| Formula | Symmetry | Theory | Remark | Energy of formation [eV/atom] | lab value |
|---|---|---|---|---|---|
| GeSi6Sn3 | R3m, no. 160 | MS0 | doubtful: it includes the strain energy of another functional's geometry | 0.19 | - |
| AlGe | P-1, no. 2 | LDA | - | 0.04 | - |
| Ir4Ga3Ge | P4/mmm | SevenNet-l3i5 (machine-learned potential) | - | -0.28 | - |
| AgCd3In4Sr4 | Pm, no. 6 | PBEsol | - | -0.44 | - |
| Al3As4GaIn2Sb2 | Cm, no. 8 | WC | doubtful: it includes the strain energy of another functional's geometry | -0.21 | - |
| MgMn4Zr | F-43m, no. 216 | MACE-MPA-0 (machine-learned potential) | - | -0.07 | - |
| AlGaPbSe4 | P4/nbm, no. 125 | r²SCAN | - | -0.82 | - |
| In2LiPtTi2 | P-6m2, no. 187 | MACE-MPA-0 (machine-learned potential) | - | -0.35 | - |
| AuHf | P4/nmm, no. 129 | MACE-MPA-0 (machine-learned potential) | - | -0.55 | - |
| InS3Sb | R3c, no. 161 | PET-OMat-S (machine-learned potential) | - | -0.36 | - |
| C8GeSi7 | R3m, no. 160 | HSE06 | doubtful: it includes the strain energy of another functional's geometry | -0.22 | - |
| Hf2Nb4CN5 | P3m1 | HSE06 | doubtful: it includes the strain energy of another functional's geometry | -1.21 | - |
| Al2RhRu2Ti | P4mm, no. 99 | SOGGA | - | -0.81 | - |
| CHf2Se | R3m, no. 160 | TM | - | -1.28 | - |
| Bi4CdGa4Se | R3m, no. 160 | r²SCAN | - | -0.16 | - |
| Be2CdZnSe4 | Amm2 | r²SCAN | - | -0.80 | - |
| In6PSb5 | Pmm2, no. 25 | LDA | doubtful: it includes the strain energy of another functional's geometry | -0.10 | - |
| AgInLaPd | R3m, no. 160 | PBEsol | - | -0.54 | - |
| GaIn3Mg4 | P4/mmm, no. 123 | r²SCAN | - | -0.13 | - |
| AgSnY | P-6m2, no. 187 | HSE06 | doubtful: it includes the strain energy of another functional's geometry | -0.64 | - |
| Al5GaN5Sb | P3m1, no. 156 | HSE06 | doubtful: it includes the strain energy of another functional's geometry | -1.01 | - |
| Cu4S2SeSn2Te3 | P1, no. 1 | MACE-MPA-0 (machine-learned potential) | - | -0.22 | - |
| Ag3KRb2Sb2 | R-3m, no. 166 | WC | doubtful: it includes the strain energy of another functional's geometry | -0.29 | - |
| La4O | Pm-3m, no. 221 | r²SCAN | - | -1.21 | - |
| Ba2O6SnZr | I4/m, no. 87 | r²SCAN | - | -3.12 | - |
| WC-type VN | P-6m2 | rev-vdW-DF2 | - | -1.44 | VN (Fm-3m): formation enthalpy = -217.2 kJ/mol (298 K) |
| CaGa2Si2 | P6_3/mmc, no. 194 | LDA | - | -0.23 | - |
| Au2Sb | Fm-3m, no. 225 | r²SCAN | - | 0.11 | - |
| Ni3Ag2Bi | P-6m2 | revTPSS | doubtful: it includes the strain energy of another functional's geometry | 0.28 | - |
| layered LiCoO2 | R-3m | PBEsol | - | -1.55 | formation enthalpy = -678.1 kJ/mol (powder, 298 K, high-temperature oxide melt drop solution calorimetry) |
| aluminum monoselenide | P6_3/mmc, no. 194 | PBEsol+D3(BJ) | - | -0.43 | - |
| S2SeTeZn4 | Cm, no. 8 | optB86b-vdW | doubtful: it includes the strain energy of another functional's geometry | -0.67 | - |